{"compound": "cubic perovskite SrFeO3", "space_group": "Pm-3m", "method": "PBEsol", "elastic stiffness constant C44 [GPa]": 113.2, "highest spin magnetic moment among all atomic sites [Bohr magnetons]": 2.676, "VRH Poisson's ratio": 0.244, "isotropic aggregate VP [km/s]": 7.222, "isotropic aggregate VS [km/s]": 4.201, "Debye temperature derived from elastic moduli [K]": 627.1, "experiment": "ordered moment 2.96 μB (cubic perovskite, single crystal, for Fe, 2 K, single-crystal neutron diffraction)"}
{"compound": "CuAuCaGe2", "space_group": "I-4m2, No. 119", "method": "PET-OMAD-S (machine-learned potential)", "elastic stiffness constant C44 [GPa]": 6.73, "VRH Poisson's ratio": 0.411, "isotropic aggregate VP [km/s]": 3.551, "isotropic aggregate VS [km/s]": 1.383, "Debye temperature derived from elastic moduli [K]": 176.5}
{"compound": "Bi2PbO6", "space_group": "P-31m, No. 162", "method": "MACE-MPA-0 (machine-learned potential)", "elastic stiffness constant C44 [GPa]": 28.98, "VRH Poisson's ratio": 0.299, "isotropic aggregate VP [km/s]": 3.678, "isotropic aggregate VS [km/s]": 1.968, "Debye temperature derived from elastic moduli [K]": 255.8}
{"compound": "W2NbGe2Si4", "space_group": "I4mm, No. 107", "method": "MACE-MPA-0 (machine-learned potential)", "elastic stiffness constant C44 [GPa]": 142.7, "VRH Poisson's ratio": 0.228, "isotropic aggregate VP [km/s]": 6.860, "isotropic aggregate VS [km/s]": 4.073, "Debye temperature derived from elastic moduli [K]": 552.5}
{"compound": "Nb2TaGe2", "space_group": "P4/mbm, No. 127", "method": "PET-OMAD-S (machine-learned potential)", "elastic stiffness constant C44 [GPa]": 104.2, "ω_max(Γ) of the simulation cell [cm-1]": 287.6, "VRH Poisson's ratio": 0.294, "isotropic aggregate VP [km/s]": 5.278, "isotropic aggregate VS [km/s]": 2.851, "Debye temperature derived from elastic moduli [K]": 373.8}
{"compound": "Zn3CdSe3Te", "space_group": "P3m1, No. 156", "method": "Stillinger-Weber (force field)", "elastic stiffness constant C44 [GPa]": 22.63, "VRH Poisson's ratio": 0.315, "isotropic aggregate VP [km/s]": 4.354, "isotropic aggregate VS [km/s]": 2.265, "Debye temperature derived from elastic moduli [K]": 257.3}
{"compound": "VInCsCl6", "space_group": "P312, No. 149", "method": "PBEsol", "remark": "not the ground state", "elastic stiffness constant C44 [GPa]": 6.48, "highest spin magnetic moment among all atomic sites [Bohr magnetons]": 2.387, "VRH Poisson's ratio": 0.317, "isotropic aggregate VP [km/s]": 3.083, "isotropic aggregate VS [km/s]": 1.596, "Debye temperature derived from elastic moduli [K]": 168.8}
{"compound": "Al2Fe3Ti", "space_group": "P4/mmm, No. 123", "method": "EAM (force field)", "elastic stiffness constant C44 [GPa]": 65.18, "VRH Poisson's ratio": 0.319, "isotropic aggregate VP [km/s]": 4.983, "isotropic aggregate VS [km/s]": 2.568, "Debye temperature derived from elastic moduli [K]": 357.4}